{"formula": "CuGa2SiN4", "sg": "P-6m2, hexagonal", "case": "neutral N vacancy defect (next to 3 Cu), 32 atoms per supercell", "xc": "GGA-PBEsol", "N(E) within ~0.4 eV of E_F [states/eV per atom]": 0.288}
{"formula": "Ti3Ta3Ru4Cu2", "sg": "P-3m1, trigonal", "case": "neutral Ti vacancy defect (8-fold site), 36 atoms per supercell", "xc": "r2SCAN meta-GGA", "mean outward relaxation of the nearest neighbours around the defect [Å]": 0.028, "maximum change in position of a host atom [Å]": 0.096}
{"formula": "MgAu2PbSn2", "sg": "R3m, rhombohedral", "case": "(11-20)-oriented surface, film 6.9 angstroms in thickness", "xc": "r2SCAN meta-GGA", "remark": "doubtful", "N(E) within ~0.2 eV of E_F [states/eV per atom]": 0.414}
{"formula": "InGaSSe", "sg": "P3m1, trigonal", "case": "freestanding sheet, 4 ML", "xc": "HSE06@PBE", "remark": "doubtful", "electron affinity [eV]": 5.12}
{"formula": "ordered Ge0.5Si2.5N4", "sg": "Pm, monoclinic", "case": "Bi atom occupying a Si lattice site (site 5 of 5), 1 out of 15", "xc": "rev-vdW-DF2", "remark": "doubtful: it includes the strain energy of another functional's geometry", "substitutional energy [eV]": 7.93}
{"formula": "delta′-Ti2N", "case": "(110)-oriented surface, film 7.3 angstroms in thickness", "xc": "GGA-PBE", "vacuum work function [eV]": 3.15}
{"formula": "Au3CdPb", "sg": "P3m1, trigonal", "xc": "GGA-PBEsol", "average volume per atom [Å3/atom]": 21.5}
{"formula": "Cu3Ni", "sg": "Pm-3m", "case": "(111) surface, 8.2 Å film", "xc": "r2SCAN meta-GGA", "N(E) within ~0.2 eV of E_F [states/eV per atom]": 0.459}
{"formula": "NaTaO3", "sg": "R3c, rhombohedral", "xc": "GGA-PBEsol", "highest Γ-point phonon frequency of the simulation cell [cm-1]": 941.7}
{"formula": "CrSiTe3", "case": "neutral Cr-on-Si antisite defect in a sheet, 30 atoms per supercell", "xc": "GGA-PBE", "M_tot per cell [μ_B]": 20, "highest spin moment of any atom [μ_B]": 3.146}
{"formula": "HfZrCN", "sg": "R3m, rhombohedral", "case": "neutral Zr vacancy defect, 28-site supercell, all Δμ = 0 relative to the elemental phases", "xc": "SevenNet-l3i5 (machine-learned potential)", "formation energy E_f [eV]": 4.44}
{"formula": "ordered In0.75Ga0.25P", "sg": "R3m, rhombohedral", "case": "(11-20)-oriented surface, film 6.1 angstroms in thickness", "xc": "GGA-PBEsol", "mean nearest-neighbour (NN) spacing [Å]": 2.457, "z_max − z_min of the slab's atomic positions [Å]": 4.662, "minimum nearest-neighbour distance [Å]": 2.317}
{"formula": "Ga3Al2As2Sb3", "sg": "R3m, rhombohedral", "xc": "PET-MAD-S 1.6 (machine-learned potential)", "average volume per atom [Å3/atom]": 26.4}
{"formula": "MgGeO3", "sg": "C2/m, monoclinic", "case": "(100)-oriented surface, film 11.6 angstroms in thickness", "xc": "GGA-PBEsol", "calculated minimum direct energy gap [eV]": 1.727, "expt.": "bulk MgGeO3 (Pbca): optical gap 5.68 eV (polycrystal, 295 K, diffuse reflectance)"}
{"formula": "Mg2ZnAl2Si3N8", "sg": "Pm, monoclinic", "xc": "GGA-PBEsol", "electron effective mass [m_0]": 0.37}
{"formula": "zinc-blende AlP", "sg": "F-43m", "case": "(110) surface, 3.9 Å film", "xc": "HSE06@PBE", "calculated bandgap energy [eV]": 3.05, "expt.": "bulk AlP (F-43m): band gap 2.45 eV (300 K)"}